Calculated properties

Q: What does r²SCAN give for triclinic ZrHf3O8 in P1, #1?
A: The density is 9.330 g cm⁻³, the ⟨dNN⟩ is 2.062 Å, the a-axis length is 5.041 Å, the lattice constant b is 5.069 Å, the unit-cell parameter c is 5.256 Å and the mean interatomic distance between hafnium and its 7 nearest neighbouring atoms is 2.149 Å.

Q: What does r²SCAN give for tetragonal AgTi in P4/mmm, #123?
A: The density is 7.702 g cm⁻³, the ⟨dNN⟩ is 2.821 Å, the a-axis length is 2.821 Å, the unit-cell parameter c is 4.220 Å and the mean bond length between the Ag site and its 12 nearest neighbours is 2.876 Å.
When AgTi (P4/mmm) is measured, a = 2.902, c = 4.077 Å (diffraction).

Q: What does HSE06 give for cubic Ta2NaKO6 in Fm-3m, #225 ((001) biaxial strain, ε = -3%)?
A: The density is 7.279 g cm⁻³, the ⟨dNN⟩ is 2.099 Å, the minimum first-shell distance around Ta is 1.923 Å, the longest Ta bond length in the first coordination shell is 2.005 Å and the lattice strain Δd/d0 of the (001) planes is 1.128 %.

Q: What does r²SCAN give for orthorhombic AlGaIn3As5 in Imm2, #44?
A: The density is 5.192 g cm⁻³, the ⟨dNN⟩ is 2.541 Å, the a-axis length is 4.188 Å, the lattice constant b is 4.188 Å, the unit-cell parameter c is 29.75 Å and the mean bond length between the As site and its 4 nearest neighbours is 2.570 Å.

Task: estimate the PBEsol result for monoclinic KC2O2 in C2/m, #12.
Answer: density 1.944 g cm⁻³, ⟨dNN⟩ 1.544 Å, a-axis length 12.62 Å, lattice constant b 6.754 Å, unit-cell parameter c 3.878 Å and lattice parameter β (conventional cell) 100.5 deg

Q: What does r²SCAN give for V10CrMo in C2/m?
A: The density is 6.857 g cm⁻³, the ⟨dNN⟩ is 2.553 Å, the a-axis length is 8.372 Å, the lattice constant b is 5.958 Å, the unit-cell parameter c is 6.716 Å and the lattice parameter β (conventional cell) is 108.2 deg.

Q: What does r²SCAN give for RuZn2Al6 in P-62m?
A: The density is 4.797 g cm⁻³, the ⟨dNN⟩ is 2.580 Å, the a-axis length is 7.166 Å, the unit-cell parameter c is 3.065 Å and the mean bond length between the Zn site and its 9 nearest neighbours is 2.694 Å.

Task: estimate the r²SCAN result for cubic Au6BSn2 in Fm-3m, #225.
Answer: density 14.34 g cm⁻³, ⟨dNN⟩ 2.434 Å, a-axis length 8.717 Å and mean first-shell distance at the Au site 2.249 Å